Al4SbAs3 (P-43m) by r2SCAN → volume 24.4 Å³ per atom
L12-ordered Pt3Ni by PBE (remark: not the ground state) → volume 14.5 Å³ per atom
Sc2YInO6 (R3, #146) by LDA → volume 12.2 Å³ per atom
Sr2HfTiO6 (I4/m, #87) by r2SCAN → volume 12.8 Å³ per atom
alpha-quartz SiO2 (P3221) by SevenNet-l3i5 (machine-learned potential) → volume 13.4 Å³ per atom [expt.: volume 12.56 Å³/atom (diffraction)]
In3Al2P2As3 (R3m, #160) by SevenNet-l3i5+D3(BJ) (machine-learned potential) → volume 25.1 Å³ per atom
Ni by r2SCAN → volume 10.5 Å³ per atom [expt.: volume 10.94 Å³/atom (diffraction)]
HfTiSe4 (Pc) by MACE-MPA-0 (machine-learned potential) → volume 21.8 Å³ per atom
Ge3Sn4Si (Cm, #8) by SevenNet-l3i5 (machine-learned potential) → volume 28.7 Å³ per atom
MgGeO2 (Pm, #6) by PBEsol → volume 13.9 Å³ per atom
Sn2CGe (R3m, #160) by MACE-MPA-0 (machine-learned potential) → volume 22.2 Å³ per atom
hcp La (P63/mmc) by PBE → volume 37.7 Å³ per atom [expt.: La (Fm-3m): volume 37.03 Å³/atom (diffraction)]